Bi<sub>2</sub>GaSbTe<sub>6</sub>, free-standing 2D crystal
functional: PBE
calculated minimum direct band gap: 0.646 eV

Ga<sub>3</sub>Al<sub>4</sub>P<sub>2</sub>As<sub>5</sub> in Cm, -3% biaxial strain in (010), no Poisson relaxation
functional: HSE06@PBE
calculated minimum direct band gap: 2.116 eV

α-Si3N4 in P31c
functional: HSE06@PBE
calculated minimum direct band gap: 6.164 eV
observed: optical gap = 5.6 eV (powder, diffuse reflectance edge)

indium phosphide InP
functional: LDA
calculated minimum direct band gap: 0.591 eV
observed: band gap = 1.34 eV (zincblende, 300 K)

lithium indium tin oxide LiInSn<sub>2</sub>O<sub>6</sub> in Pmm2, -1.5% isotropic strain within the (001) plane
functional: HSE06
calculated minimum direct band gap: 2.615 eV

ordered GaP<sub>0.5</sub>As<sub>0.5</sub> in P3m1
functional: HSE06+D3(BJ)
calculated minimum direct band gap: 1.697 eV
observed: GaP0.5As0.5 (alloy, F-43m): smallest direct gap = 2.04 eV (polycrystal, 1e+17 carriers per cm³, 300 K, electroreflectance)

sodium lithium hydride NaLi<sub>2</sub>H<sub>3</sub> in P-3m1
functional: GW (G0W0@PBE)
calculated minimum direct band gap: 5.890 eV

ordered Sn<sub>0.125</sub>Si<sub>0.875</sub> in P-43m, under uniaxial strain of +1.5% in the [110] direction, other dimensions fixed
functional: GW (G0W0@PBE)
calculated minimum direct band gap: 0.599 eV

HfSiC<sub>2</sub> in R3m, pressurized to 6 GPa
functional: HSE06@PBE
calculated minimum direct band gap: 2.092 eV

lanthanum indium sulfide LaInS<sub>3</sub> in P3m1
functional: GW (G0W0@PBE)
calculated minimum direct band gap: 2.322 eV

hexagonal LaCl<sub>3</sub>
functional: GW (G0W0@PBE)
calculated minimum direct band gap: 7.271 eV
observed: band gap = 7.0 eV

AlBN2 in P-4m2, -3.6% biaxial strain in the (001) plane
functional: GW (G0W0@PBEsol)
calculated minimum direct band gap: 5.035 eV

vacancy-ordered double perovskite Cs<sub>2</sub>SnBr<sub>6</sub> in Fm-3m
functional: LDA
calculated minimum direct band gap: 0.657 eV

Pb<sub>3</sub>S<sub>2</sub>Se in I4/mmm, +2.4% biaxial strain in (001), no Poisson relaxation
functional: GLLB-SC
calculated minimum direct band gap: 1.363 eV

SnSi<sub>5</sub>Ge<sub>6</sub> in Cm
functional: GFN1-xTB (tight binding)
calculated minimum direct band gap: 0.570 eV

SnGeSiS<sub>6</sub> in P2
functional: PBE+D3
calculated minimum direct band gap: 1.107 eV

titanium sulfide TiS<sub>2</sub>, free-standing 2D crystal
functional: HSE06
calculated minimum direct band gap: 1.177 eV

lead strontium titanium oxide PbSrTi<sub>2</sub>O<sub>6</sub> in Amm2
functional: TPSS
calculated minimum direct band gap: 2.566 eV

RbZnCO3F in P-6m2
functional: PBE+D3
calculated minimum direct band gap: 0.908 eV

ordered WSe<sub>1.5</sub>Te<sub>0.5</sub>, free-standing 2D crystal, biaxially strained in plane by +1.6%
functional: LDA
calculated minimum direct band gap: 1.268 eV

rhombohedral Ba<sub>2</sub>BiTaO<sub>6</sub>
functional: LDA
calculated minimum direct band gap: 2.460 eV
observed: Ba2BiTaO6 (R-3): band gap = 3.2 eV (film, 40 nm, optical absorption)

HfZrO4 in I-4m2
functional: GLLB-SC
calculated minimum direct band gap: 7.410 eV

ordered PbS<sub>0.5</sub>Te<sub>0.5</sub> in R3m
functional: HSEsol
calculated minimum direct band gap: 1.640 eV

LiScAs<sub>2</sub>O<sub>7</sub> in C2, under uniaxial strain of +2.4% in the [100] direction, other dimensions fixed
functional: PBE
calculated minimum direct band gap: 3.603 eV

orthorhombic GeS in Pnma, +3% biaxial strain in (100), no Poisson relaxation
functional: PBE0@PBE
calculated minimum direct band gap: 2.714 eV
observed: unstrained GeS (Pnma): smallest direct gap = 1.7 eV (single crystal, 20 K, photoreflectance)

monoclinic MgWO<sub>4</sub>, -3% biaxial strain in (010), no Poisson relaxation
functional: mBJ
calculated minimum direct band gap: 4.283 eV
observed: unstrained MgWO4 (wolframite, monoclinic, P2/c): band gap = 4.06 eV

K2BiSbF12 in Cmmm
functional: HSEsol
calculated minimum direct band gap: 5.216 eV

wurtzite InAs, -0.5% isotropic strain within the (0001) plane
functional: HSE06
calculated minimum direct band gap: 0.532 eV
observed: InAs (wurtzite, P63mc): band gap = 0.44 eV (nanostructure, 300 K, polarized photocurrent spectroscopy)

Ge3Si3N8 in P-6, -2.25% biaxial strain in the (0001) plane, other dimensions held
functional: HSE06@PBE
calculated minimum direct band gap: 5.014 eV

GaAl5P6 in Cm, +3% biaxial strain in the (100) plane
functional: PBEsol
calculated minimum direct band gap: 1.479 eV

rock-salt NaF in Fm-3m, +2% biaxial strain in the (111) plane, other dimensions held
functional: PBEsol
calculated minimum direct band gap: 5.732 eV
observed: unstrained NaF (NaCl structure, Fm-3m): band gap = 12.0 eV (approximate value)

CsPbBr<sub>2</sub>I in Amm2
functional: HSE06@PBE
calculated minimum direct band gap: 2.100 eV